optB88-vdW gives W$_{2}$MoVS$_{8}$ (No. 25) (ε$_{biax}$ = -1% in the (010) plane) a mean density of states in a window of roughly ±0.4 eV centred on E$_{F}$ of 0.240 states/eV per atom.
HSE06@PBE gives Cs$_{2}$KInI$_{6}$ (No. 225) (ε$_{biax}$ = -2.4% in the (001) plane) a calculated smallest valence-to-conduction band gap at the same k-point of 2.150 eV.
AM05 predicts that MgZnO$_{2}$ (No. 8) has a cell volume per atom of 12.0 Å^3/atom.
MACE-MPA-0 (machine-learned potential) predicts that elpasolite-type Cs$_{2}$AgInF$_{6}$ has a cell volume per atom of 19.9 Å^3/atom.
DFT-PBE gives HfZrNbN$_{3}$ (No. 107) (ε$_{biax}$ = -0.8% in the (001) plane) a mean density of states in a window of roughly ±0.2 eV centred on E$_{F}$ of 0.342 states/eV per atom, an energy difference ΔE with respect to the unstrained lattice of 3.181 meV/atom and an average in-plane stress (tensile positive) of -5.495 GPa.
DFT-PBE gives Sc$_{2}$CO (No. 187) a formation energy per atom of -1.79 eV/atom.
DFT-PBEsol predicts that TaAs (I41md) (-1.5% biaxial strain in the (110) plane) has a unit-cell parameter a of 3.418 Å, a c-axis lattice parameter of 11.43 Å, a calculated density of 12.73 g/cc, an average nearest-neighbour interatomic distance of 2.565 Å, a shortest As–neighbor distance in the first coordination shell of 2.565 Å and a first-shell As bond distance (max.) of 2.614 Å. Measurements on unstrained TaAs (tetragonal NbAs-type, I41md) find a = 3.437, c = 11.646 Å (300 K, powder XRD).
DFT-PBEsol predicts that TaWN$_{2}$ (No. 25) (ordered, space group Pmm2, 33% unlike pairs) has a unit-cell parameter a of 2.865 Å, a b of 2.885 Å, a c-axis lattice parameter of 15.00 Å, a calculated density of 15.79 g/cc and an average nearest-neighbour interatomic distance of 2.192 Å.